Rh5NiVHf [P4/mmm] by DFT (r2SCAN) -> V/N 13.8 Å3/atom
Nb2CaSrO6 [Pmn2_1] by DFT (r2SCAN) -> V/N 12.7 Å3/atom
KBF4 [I-42m] by DFT (PBEsol) -> V/N 15.7 Å3/atom [lab value: KBF4 (Pnma): volume 11.61 Å³/atom (diffraction)]
MgNa2SiO4 [Pna2_1] by DFT (r2SCAN) -> V/N 12.7 Å3/atom [lab value: volume 12.63 Å³/atom (293 K, diffraction)]
Zn14I2O21 [P-31m] by DFT (r2SCAN) -> V/N 11.2 Å3/atom
TiZrBa2S6 [P2_1/c] by r²SCAN+rVV10 -> V/N 23.5 Å3/atom
GaZnKCl4 [Pnma] by DFT (r2SCAN) -> V/N 29.2 Å3/atom
Bi4Rh5Dy4 [P-43m] by DFT (r2SCAN) -> V/N 22.5 Å3/atom
CaBeAsF [R-3m] by DFT (r2SCAN) -> V/N 16.1 Å3/atom
KAlSn [P-6m2] by DFT (r2SCAN) -> V/N 34.0 Å3/atom
TlHS [Cmc21] by HSE06+D3 -> V/N 21.3 Å3/atom
In5CoTh [P4/mmm] by DFT (PBE) -> V/N 23.7 Å3/atom
Pd2HgCd [I4/mmm] by DFT (r2SCAN) -> V/N 17.2 Å3/atom
BaPd2As4 [I4/mmm] by DFT (r2SCAN) -> V/N 23.7 Å3/atom
Sn4Au [P4/mcc] by r²SCAN+rVV10 -> V/N 24.8 Å3/atom [lab value: Sn4Au (Aea2): volume 24.84 Å³/atom (diffraction)]
TlSeH [Pbcm] by DFT (r2SCAN) -> V/N 24.8 Å3/atom
Co2BaP2 [I4/mmm] by DFT (PBEsol) -> V/N 17.1 Å3/atom
InHfAu2 [Fm-3m] by DFT (r2SCAN) -> V/N 19.1 Å3/atom [lab value: volume 17.28 Å³/atom (diffraction)]
imiterite HgAg2S2 by DFT (r2SCAN) -> V/N 20.8 Å3/atom [lab value: volume 20.34 Å³/atom (diffraction)]
TlAuAs2 [C2/m] by DFT (r2SCAN) -> V/N 27.4 Å3/atom
GaZnTh [P-6m2] by DFT (r2SCAN) -> V/N 22.2 Å3/atom
CaRh2B2 [Fddd] by DFT (r2SCAN) -> V/N 14.4 Å3/atom [lab value: volume 14.29 Å³/atom (diffraction)]
Mg4Cd2In2Te [I4/mmm] by DFT (PBE) -> V/N 23.9 Å3/atom
CuLaTe2 [P3m1] by r²SCAN+rVV10 -> V/N 30.2 Å3/atom
HfCs2Cl6 [P6_3mc] by DFT (r2SCAN) -> V/N 31.6 Å3/atom
Hg2TeO3 [Pma2] by r²SCAN+rVV10 -> V/N 19.4 Å3/atom [lab value: volume 19.69 Å³/atom (diffraction)]
ZrIBr [Pnma] by r²SCAN+rVV10 -> V/N 28.9 Å3/atom
NbTaO4Cl2 [P2_1/m] by r²SCAN+rVV10 -> V/N 15.8 Å3/atom
Ge2OF2 [C2/m] by r²SCAN+rVV10 -> V/N 15.8 Å3/atom
Pd2TeCl2 [Ibam] by r²SCAN+rVV10 -> V/N 25.0 Å3/atom
TaScSr2O6 [C2/m] by DFT (r2SCAN) -> V/N 13.1 Å3/atom
KCoTiO4 [C2] by r²SCAN+rVV10 -> V/N 12.8 Å3/atom